Crystal & Space group & Case & Theory & Remark & Result & experiment \\
\hline
tin dioxide & No. 137 & - & rigid-ion Morse (force field) & - & lowest optical phonon at the zone centre (negative if imaginary) 76.73 cm⁻¹ & - \\
I4 Pb1 Zn1 & No. 156 & - & PBEsol+D3 & - & volume 34.5 Å³/atom & - \\
Pb3 Sn1 & No. 225 & - & GGA-PBEsol & - & volume 29.3 Å³/atom & - \\
1T-hafnium diselenide & No. 164 & under biaxial strain of -4.5% in the (0001) plane, other dimensions fixed & optB86b-vdW & - & energy relative to the unstrained cell 47.42 meV/atom; mean in-plane stress, positive in tension -7.107 GPa & - \\
zinc-blende ZnS & F-43m & -1% uniaxial strain along [111] & revPBE+D3(BJ) & - & energy relative to the unstrained cell 0.786 meV/atom; uniaxial stress, positive in tension -1.331 GPa & - \\
Ag3 Al5 & No. 38 & - & GGA-PBEsol & - & volume 16.3 Å³/atom & - \\
ordered Hf0.4Zr0.6Se2 & No. 12 & - & SevenNet-l3i5 (machine-learned potential) & doubtful: it relaxed to a cell whose proportions differ from the given one's by over 8% & energy of formation -1.09 eV/atom & - \\
Ag1 Ni1 Ru2 & No. 99 & fixed NiAgCu2 cell & GGA-PBE & - & mean distance to the nearest neighbour 2.553 Å; mean distance from the Ru site to its 12 nearest neighbours 2.647 Å & - \\
cobalt monogermanide & No. 221 & - & CHGNet 0.3.0 (machine-learned potential) & - & volume 12.2 Å³/atom & - \\
C1 N1 Zr2 & No. 123 & [100] axis strained uniaxially by +0.75% & GGA-PBEsol & - & volume 12.3 Å³/atom & - \\
Ga1 O4 Sc1 Zn1 & No. 160 & - & LDA & without LO-TO splitting & top optical phonon 673 cm-1 & - \\
AlB2-type molybdenum diboride & - & - & SevenNet-0 (machine-learned potential) & - & volume 8.9 Å³/atom & volume = 8.27 Å³/atom (diffraction) \\
Bi2 Cl8 Hg3 S2 & No. 12 & - & PBE+D3(BJ) & - & energy of formation -0.83 eV/atom & - \\
PbSnCl4 & - & sheet, +1% uniaxial strain along a shortest lattice vector & GGA-PBE & - & energy relative to the unstrained cell 0.204 meV/atom; uniaxial stress, positive in tension 0.159 N/m & - \\
LaSb2 & Cmce & - & GGA-PBE & doubtful & density of states within about 0.4 eV of the Fermi level 0.379 states/eV per atom & - \\
Hf1 Nb1 O6 Sr2 & No. 87 & (100) plane strained biaxially by -0.75% & r²SCAN & - & volume 13.2 Å³/atom & - \\
Se4 V1 Zr1 & - & isolated sheet & PBE+rVV10L & - & density of states within about 0.2 eV of the Fermi level 0.492 states/eV per atom; spin polarisation near the Fermi level 79.57 %; largest spin moment on one atom 1.207 μB & - \\
TaVO5 & P21/m & at 4.5 GPa & GGA-PBEsol & - & calculated band gap 1.59 eV & - \\
Mo2 Nb1 S8 W1 & No. 25 & under +4.5% shear between [100] and [001] & r²SCAN+D3(BJ) & - & density of states within about 0.4 eV of the Fermi level 0.271 states/eV per atom; energy relative to the unstrained cell 9.294 meV/atom; shear stress 3.693 GPa & - \\
As1 Bi1 Ga1 In1 & No. 25 & fixed InGaAsSb cell & GGA-PBE & - & bulk modulus 52 GPa & - \\
Ba3WS6 & Fm-3m & - & PET-MAD-S 1.6 (machine-learned potential) & - & volume 28.9 Å³/atom & - \\
ordered ZrNCl0.5Br0.5 & - & isolated sheet & r²SCAN & doubtful & ionization energy 6.63 eV & - \\
Al3AsSb2 & P-4m2 & - & HSE06@PBE & - & calculated band gap 1.38 eV & - \\
B1 Ga1 P2 & No. 160 & (0001) plane strained biaxially by +1.6% & PBEsol+D3(BJ) & - & mean electron mass 0.32 m_e & - \\
HgSiNBi & P3m1 & - & GGA-PBE & - & volume 23.8 Å³/atom & - \\
Al2SeS & - & sheet & GGA-PBE & - & ionization energy 6.02 eV & - \\
N4 Si2 Zr1 & No. 6 & fixed GeSi2N4 cell & PBE0@PBE & - & calculated smallest direct gap 3.498 eV & - \\
MnSnNP & P3m1 & - & MACE-MPA-0 (machine-learned potential) & - & shear modulus (Hill average) 17.70 GPa; Young's modulus (Hill average) 48.06 GPa; elastic constant C11 72.13 GPa; elastic constant C12 37.23 GPa; elastic constant C13 47.31 GPa; elastic constant C33 119.0 GPa & - \\
Hf3 S4 Se2 & - & isolated sheet, uniaxial strain εyy = -1%, y in-plane and ⊥ shortest lattice vector & PBE0@PBE & - & electron affinity 4.39 eV & - \\
F6 Li1 Na2 Sc1 & No. 225 & - & PET-MAD-S 1.6 (machine-learned potential) & - & energy of formation -3.51 eV/atom & - \\
Hf3Zr & Pmm2 & - & GGA-PBEsol & - & volume 21.8 Å³/atom & - \\
alpha-W2C & P-3m1 & - & GGA-PBEsol & - & longitudinal speed of sound in a polycrystal 5.710 km/s; transverse speed of sound in a polycrystal 3.116 km/s; elastic Debye temperature 447.8 K & W2C (phase not stated): Debye temperature = 330 K \\